Simulation summary

Experiment gives Hf3N4 (cubic (c-Hf3N4), I-43d) a band gap of 1.8 eV. When hafnium(IV) nitride [I4̄3d, No. 220] is calculated with HSE06@PBE, the calculated minimum vertical band gap is 3.069 eV.

When Ga₄Se₃S [P3m1, No. 156] (-4.5% biaxial strain in the (0001) plane) is calculated with r²SCAN+D3(BJ), the harmonic average of the effective mass of holes over crystal directions is 0.442 m_e, the E_strain is 44.87 meV atom⁻¹ and the average in-plane stress (σ_xx + σ_yy)/2 (tensile > 0) is -7.157 GPa.

When a sheet of In₂SeS is calculated with HSE06@PBE, the calculated bandgap energy is 2.2 eV.

We ran optB88-vdW on W₃MoS₄Se₄ [Pmm2, No. 25] (-2% biaxial strain in the (010) plane) and found that its calculated minimum vertical band gap is 0.934 eV.

When W₃MoSe₃Te₅ [Pm, No. 6] is calculated with r²SCAN+D3(BJ), the mean atomic volume is 24 Å³ per atom.

We ran MACE-MPA-0 (machine-learned potential) on MgZn₂O₃ [Cc, No. 9] (-1.5% uniaxial strain along [001]) and found that its E_strain is 0.993 meV atom⁻¹ and its longitudinal stress in uniaxial tension (+) or compression (−) is -1.716 GPa.

When Ge₃Sn [P3m1, No. 156] is calculated with DFT-PBEsol (remark: without LO-TO splitting), the highest optical phonon frequency at Γ is 254 1/cm.

When a sheet of WMoTe₄ is calculated with DFT-PBE, the CBM depth below vacuum is 3.7 eV.

We ran PET-MAD-S 1.6 (machine-learned potential) on SnGeSi [P3m1] and found that its E_f is 0.1 eV/atom.

When Hg2PBr [R3m] is calculated with optB88-vdW, the density of states within about 0.2 eV of the Fermi energy is 0.134 states/eV per atom.

When CdZnSe₂ [P3m1, No. 156] is calculated with DFT-PBE, the mean atomic volume is 27 Å³ per atom.

When TaNb₂W₄Al [P4/mmm, No. 123] is calculated with DFT (LDA), the density of states within about 0.2 eV of the Fermi energy is 0.899 states/eV per atom.

When LaZrNO₂ [Pmma, No. 51] is calculated with DFT (r2SCAN), the cell length a is 5.995 Å, the unit-cell parameter b is 3.989 Å, the lattice constant c is 6.041 Å, the theoretical density is 6.349 g/cm^3, the ⟨d_NN⟩ is 2.157 Å and the shortest La–neighbor distance in the first coordination shell is 2.412 Å.

When SiO2 (C2221) is measured, the volume is 15.08 Å³/atom (diffraction). We ran DFT-PBE on orthorhombic tridymite (silica) [C222₁, No. 20] and found that its mean atomic volume is 15 Å³ per atom.

When rhombohedral cesium germanium trichloride [R3m, No. 160] (+1.5% uniaxial strain along [1-100], other dimensions held) is calculated with DFT-PBE, the calculated bandgap energy is 2.2 eV.

When Ta₄Ru₂C₃N₃ [P6̄2m, No. 189] is calculated with PET-OMAD-S (machine-learned potential), the mean atomic volume is 10 Å³ per atom.

We ran MACE-MPA-0 (machine-learned potential) on Bi₂FeAlO₆ [R3, No. 146] (remark: not the ground state) and found that its mean atomic volume is 12 Å³ per atom.

When RuCoNi₂Ge₄ [Pm, No. 6] is calculated with MACE-MPA-0 (machine-learned potential), the B_0 is 138 GPa.

When ZnIn₂ [I4/mcm, No. 140] (+2.4% uniaxial strain along [001], other dimensions held) is calculated with AM05, the density of states within about 0.2 eV of the Fermi energy is 0.362 states/eV per atom.

We ran DFT-PBE on a sheet of BiInBr₆ (+2.4% biaxial strain in its plane) and found that its calculated minimum vertical band gap is 3.077 eV.

We ran MACE-MPA-0 (machine-learned potential) on NaLaHf₂O₆ [P4/mmm, No. 123] and found that its elastic stiffness constant C44 is 61.04 GPa, its isotropic Poisson ratio (VRH) is 0.301, its longitudinal wave velocity of the polycrystalline aggregate is 6.153 km/s, its transverse wave speed c_T in a polycrystalline solid is 3.282 km/s and its Debye temperature derived from elastic moduli is 454.6 K.

We ran DFT (LDA) on Pd3Ag [Cmmm] and found that its density of states within about 0.2 eV of the Fermi energy is 1.102 states/eV per atom and its Fermi-surface average of v_F is 3.386 10⁵ m/s.

We ran optB86b-vdW on Pb₂SnGeF₈ [P4mm, No. 99] and found that its calculated minimum vertical band gap is 3.551 eV.

When a sheet of Hf3TiSe8 (+1% uniaxial strain in its plane, at right angles to a shortest lattice vector, other dimensions held) is calculated with DFT-PBEsol, the CBM depth below vacuum is 5.3 eV.

When MnGa₄ [Im3̄m, No. 229] (+3% uniaxial strain along [111], other dimensions held) is calculated with DFT-PBE (remark: doubtful), the density of states within about 0.4 eV of the Fermi energy is 0.354 states/eV per atom.

When CdZn₃S₃Se [P3m1, No. 156] is calculated with DFT-PBEsol, the m_e* is 0.13 m_e.

We ran PET-OMat-S+D3(BJ) (machine-learned potential) on W₄SSe₆Te [Cm, No. 8] (-0.75% biaxial strain in the (100) plane) and found that its mean atomic volume is 20 Å³ per atom.

We ran PW91 on TiVO₄ [Pc, No. 7] and found that its net magnetic moment μ is 0.2 μ_B/atom.

We ran hybrid DFT (HSE06) on TlAlPAs [P3m1, No. 156] (on the lattice of InAlPAs) and found that its calculated minimum vertical band gap is 0.466 eV.

In the lab, unstrained HfO2 (phase not stated) shows a smallest direct gap of 5.9 eV. When rutile hafnia [P4₂/mnm, No. 136] (-3% uniaxial strain along [100]) is calculated with hybrid DFT (HSE06), the calculated minimum vertical band gap is 5.730 eV.

When MoW₃S₈ [R3m, No. 160] (-2.25% biaxial strain in the (0001) plane, other dimensions held) is calculated with PBE+D3(BJ), the ⟨d_NN⟩ is 2.390 Å, the shortest S–neighbor distance in the first coordination shell is 2.388 Å and the longest S–X distance (X = first-shell neighbor) is 2.395 Å.

When Ga₄PAsSb₂ [P1, No. 1] (P1 order with 58% unlike pairs) is calculated with DFT-PBE, the E_f is -0.2 eV/atom.